First-principles data

At the HSE06+D3(BJ) level, Ta₂HgBr₆ [C2/m] shows a theoretical energy gap of 0.00 eV.

At the DSH level, zinc-blende MgSe shows a theoretical energy gap of 4.51 eV. In the lab, it shows a band gap of 4.05 eV (zinc blende, 300 K).

According to HSE06, Pb4S3Se [Pmm2] has a theoretical energy gap of 1.48 eV.

At the r2SCAN level, Ta9Cu [Cmmm] (on the lattice of V9Cu) shows a theoretical energy gap of 0.00 eV.

At the HSEsol level, OCl2 [I41/amd] (at 2 GPa) shows a theoretical energy gap of 2.88 eV.

According to WC, BaCuSeF [P4/nmm] (lattice fixed to that of SrCuSeF) has a theoretical energy gap of 1.36 eV. Experimentally, unstrained BaCuSeF (P4/nmm) has a band gap of 3.0 eV (optical measurement).

According to GW (G₀W₀@HSE06), SiCl₄ [I4̄3m] has a theoretical energy gap of 9.59 eV.

According to HSE06, Ta₂Rh₂In [I4/mmm] has a theoretical energy gap of 0.00 eV.

At the HISS level, TaRuCu₄ [F4̄3m] shows a theoretical energy gap of 0.00 eV.

According to HSE06, Hf₂WAl₂Ga [C2/m] (+2.25% shear, axes [001] and [010]) has a theoretical energy gap of 0.00 eV.

According to WC, Mg₄Au₃In [R3̄m] has a theoretical energy gap of 0.00 eV.

At the HSEsol level, C₃H₅N₉ [P1̄] (biaxial ε∥ = -3%, (001) plane) shows a theoretical energy gap of 4.60 eV.

At the HSE06 level, MgLiCuSnSTe₃ [P1] shows a theoretical energy gap of 1.44 eV.

At the LDA level, Y₂Cr₂C₃ [C2/m] (biaxial ε∥ = +2%, (001) plane) shows a theoretical energy gap of 0.00 eV.

According to HSE06, ordered Si₀.₄Ge₀.₆ [R3m] (pressure: 3 GPa) has a theoretical energy gap of 1.04 eV. As measured, Si0.4Ge0.6 (alloy, amorphous) has an optical gap of 1.53 eV (film, hydrogenated (about 10 at.% H), E04 gap (absorption 10^4 cm-1), photothermal deflection spectroscopy).

According to MS2, Nb₂SnSe₆ [C2/m] has a theoretical energy gap of 0.00 eV.

At the PBEsol0 level, CuCd₂GaS₄ [I4̄2m] (uniaxially strained by -1.5% along [001], zero transverse strain) shows a theoretical energy gap of 2.53 eV.

At the HSE06+D3 level, alpha-nitrogen (N) (pressure: 0.5 GPa) (remark: doubtful: the pseudopotential, basis or grid may have caused an error) shows a theoretical energy gap of 9.43 eV. In the lab, N2 (Pa-3) shows an optical gap of 8.5 eV (film, 6 K, VUV absorption).

According to r2SCAN+D3(BJ), CSe2 [P42/mnm] (at 0.5 GPa) has a theoretical energy gap of 2.26 eV.

According to DD-RSH-CAM, C₈H₁₂S₄ [P1̄] has a theoretical energy gap of 4.50 eV.

According to PBEsol, D022 VNi3 [I4/mmm] has a theoretical energy gap of 0.00 eV.

At the HSE06 level, TeSe [F-43m] shows a theoretical energy gap of 0.00 eV. In the lab, Se0.5Te0.5 (alloy, P3121) shows an optical gap of 0.75 eV (approximate, nominal composition, optical absorption).

According to AM05, ordered InAs₀.₅Sb₀.₅ [P1] has a theoretical energy gap of 0.00 eV. In experiments on InAs0.5Sb0.5 (alloy, zinc blende, F-43m), the band gap is 0.11 eV (film, 5 K, magneto-infrared transmission).

According to N12-SX, AgZn₂GaS₄ [Ama2] has a theoretical energy gap of 1.59 eV.